DFT results

Crystal  Symmetry  System  Method  Remark  Result  experiment
YNi2Si2  I4/mmm, #139  Al incorporated on the Si sublattice, 1 in 10  PBEsol  -  a 3.941 Å; c 9.482 Å; avg. dopant–NN distance (5 neighbors) 2.380 Å; relative change in mean atomic volume 1.194 %  -
BaSnPCl  R3m, #160  2D sheet, 1 layer  LAK  doubtful  IP 5.06 eV  -
NbP (niobium phosphide)  I41md, #109  (1 0 0) face, 6.7 Å film  optB88-vdW  -  calculated Eg 0.00 eV  bulk NbP (non-centrosymmetric tetragonal, I41md): band gap = 0 eV (metallic, no gap)
ScInGa2O6  P3m1, #156  neutral O vacancy (next to 1 Ga and 3 In), 30-atom cell, from the pure elements  PBEsol  -  defect formation enthalpy ΔHf 4.37 eV  -
Si2GeSn  P-6m2  Bi substituting for Sn, 1 in 8  r2SCAN  -  N(E) within ~0.4 eV of EF 0.147 states/eV per atom  -
NbMoCSi  P3m1, #156  B incorporated on the C sublattice, 11.1% B  AM05  doubtful: the average over energy may be far from the value at the Fermi level itself, and can even change the other way  N(E) within ~0.4 eV of EF 0.617 states/eV per atom  -
TaNbAsP  Imm2, #44  (1 0 0) face, 8.4 Å film  PBEsol  -  vacuum work function 4.77 eV  -
Mg2CdZnS4  P3m1  (11-20) surface, 10.1 Å film  RPBE  -  IP 5.93 eV  -
NbWSe4  Cm, #8  2D sheet, 3 layers  rev-vdW-DF2  -  N(E) within ~0.2 eV of EF 0.510 states/eV per atom  -
GeSi2C2Sn  P3m1, #156  (11-20) face, 7.1 Å film  r2SCAN+D3(BJ)-ATM  -  calculated Eg 0.32 eV  -
Ru2PtNi  P4mm, #99  (1 1 0) face, 7.6 Å film  WC  -  vacuum work function 5.20 eV  -
BN  Fmm2  C substituting for N, under +0.75% of biaxial strain in the (010) plane, 1 in 12  LDA  -  calculated largest eigenvalue gap in the neighborhood of the Fermi level 2.155 eV; calculated energy gap between occupied and unoccupied states 0.000 eV  undoped BN (phase not stated): band gap = 5.8 eV (298 K)
ScAlN2  P4/mmm, #123  -  r2SCAN  -  atomic volume 10.1 Å3/atom  -
GaBAl10N12  P1, #1  -  PBE  -  E_f -1.24 eV/atom  -
anatase (titania)  -  -  PBEsol  -  a 3.779 Å; c 9.562 Å; ρ 3.885 g/cm³; mean distance to the closest neighbouring atom 1.932 Å; shortest interatomic distance 1.932 Å  a = 3.785, c = 9.513 Å (anatase, powder, diffraction database), density = 3.87 g/cm³ (anatase, specific gravity)
W2CrMoO12  Cm, #8  -  r2SCAN+rVV10  -  calculated Eg 1.50 eV  -
WSeS (tungsten sulfoselenide)  P-6m2, #187  Bi incorporated on the S sublattice (site 2 of 2), 1 in 12  LDA  doubtful  total spin moment per cell 0.001 μB; largest single-site spin moment (m_max) 0.000 μB  -
Ga2BSbP2  P1  -  LDA  doubtful: the gap is so narrow that the bands may be inverted  mh* (harmonic average over directions) 0.175 m_0  -
CoAgCu  I4mm, #107  -  PW91  doubtful: it includes the strain energy of another functional's geometry  E_f 0.36 eV/atom  -
Cd2GeSiO6  R3, #146  Bi incorporated on the Si sublattice, 1 in 4  PET-OMat-S (machine-learned potential)  -  ΔE_sub 5.81 eV  -
CoMoGe2  P21, #4  -  PET-OMat-S (machine-learned potential)  without LO-TO splitting  ω_max(Γ) 294 cm-1  -
HfTaSe2Te2  Pm, #6  -  PBE+D3(BJ)  -  average interlayer spacing 6.356 Å  -
ScYN2  C2  -  PBE  -  Voigt–Reuss–Hill shear modulus 129.3 GPa; VRH-averaged elastic modulus E 310.9 GPa  -
GeHfSiO6  P2, #3  -  PBE  -  effective mass of electrons 0.69 m_0  -